First-principles data

| Formula | Space group | Functional | Remark | Result | measured |
|---|---|---|---|---|---|
| Ge2 N4 Pb1 Si1 | I-4 | r2SCAN+SOC | doubtful: the gap is so narrow that the bands may be crossed or inverted | theoretical energy gap 0.04 eV | - |
| gamma-Si3N4 | - | HSE06@PBE | - | theoretical minimum direct energy gap 4.775 eV | band gap 4.85 eV (powder, soft X-ray emission and absorption) |